1. In₄Ga₂Se₅S (space group P3m1), under 6 GPa pressure: HSE06+D3 calculated minimum direct energy gap 1.452 eV, directionally averaged hole effective mass (harmonic mean) 0.273 m_0
2. Mo₃VS₂Se₆ (space group P3m1), lattice fixed to that of Hf₃VS₂Se₆: rev-vdW-DF2 magnetic moment 0.09 μ_B/atom
3. CdAsP (space group R3m): TM (remark: doubtful: it includes the strain energy of another functional's geometry) formation energy per atom 0.17 eV per atom
4. La₂Co₂NiPt (space group Pmma), Pmma configuration, 100% heteroatomic pairs: PBEsol magnetic moment 0.10 μ_B/atom
5. AgSbS16F6 (space group C2/c), at 0.5 GPa: rVV10 (remark: doubtful: two programs disagree under rVV10) electron band mass 2.80 m_0
6. MoP₂ (space group Cmc2₁), -0.8% (001) biaxial strain: SevenNet-0 (machine-learned potential) average volume per atom 14.8 Å³/atom
7. InN (space group P6₃/mmc): r2SCAN50 calculated minimum direct energy gap 2.930 eV; vs experiment: InN (P63mc): band gap 0.7 eV (photoluminescence)
8. Pt₇Ni (space group Fm3̄m), alternating spin-up and spin-down (111) planes: PBEsol N(E) within ~0.4 eV of EF 1.513 states/eV per atom, max. atomic spin moment ms 0.720 Bohr magnetons, ΔE relative to the ferromagnetic (FM) start -3.82 meV per Ni atom
9. HfMnSb (space group P4/nmm): HSE06 N(E) within ~0.2 eV of EF 0.222 states/eV per atom
10. CrV₂NbN₄ (space group C2/m): PBEsol calculated VBM–CBM gap 0.00 eV
11. Pb3HgZnS5 (space group R3m): HSE06 average volume per atom 29.8 Å³/atom
12. Nb₅Cr (space group Cmmm): PBEsol N(E) within ~0.2 eV of EF 1.271 states/eV per atom
13. Au₄CuIn₅ (space group P3m1): PET-OMat-S (machine-learned potential) (remark: without LO-TO splitting) highest-frequency Γ mode without LO–TO splitting 179 cm⁻¹
14. CoAu2In2 (space group P3m1): PBEsol N(E) within ~0.2 eV of EF 0.757 states/eV per atom, spin polarization near EF -44.08 %, G_VRH 29.89 GPa, Young's modulus E in the Hill approximation 82.51 GPa, C11 156.6 GPa, C12 108.9 GPa
15. ordered Ta₁.₅Nb₀.₅O₅ (space group P1): PBEsol average volume per atom 12.0 Å³/atom
16. Li₃MgCd₄ (space group P4̄m2): PET-OMAD-S (machine-learned potential) minimum optical phonon frequency ω_min at the Γ point (imaginary modes negative) 37.38 cm⁻¹
17. ZnFe₂Se₄ (space group C2/m): PBEsol (remark: without LO-TO splitting) highest-frequency Γ mode without LO–TO splitting 262 cm⁻¹
18. W₃CrO₁₂ (space group Cm): HSE06 calculated VBM–CBM gap 2.28 eV
19. Sc₃RuIr₂Al₃ (space group P6̄2m), -3.6% uniaxial deformation along [0001]: MACE-MPA-0 (machine-learned potential) total energy per atom referenced to zero strain 10.25 meV/atom, uniaxial stress (tension positive) -5.828 GPa
20. VFeCoGa (space group F4̄3m), +0.8% uniaxial deformation along [001]: PBEsol average volume per atom 11.4 Å³/atom
21. L12 PtCo₃, -0.8% (110) biaxial strain: PBEsol average volume per atom 11.6 Å³/atom
22. TlSeS (space group P2₁/c), under 1.5 GPa pressure: HSE12s calculated minimum direct energy gap 1.533 eV
23. Mg₂YBiO₆ (space group R3): HSE06 formation energy per atom -2.37 eV per atom
24. AgNi₂AlTe₄ (space group I4̄2m), lattice fixed to that of AgZn₂AlTe₄: MACE-MPA-0 (machine-learned potential) G_VRH 18.10 GPa, Young's modulus E in the Hill approximation 45.14 GPa, C11 49.43 GPa, C12 22.64 GPa, C13 20.32 GPa, C33 43.09 GPa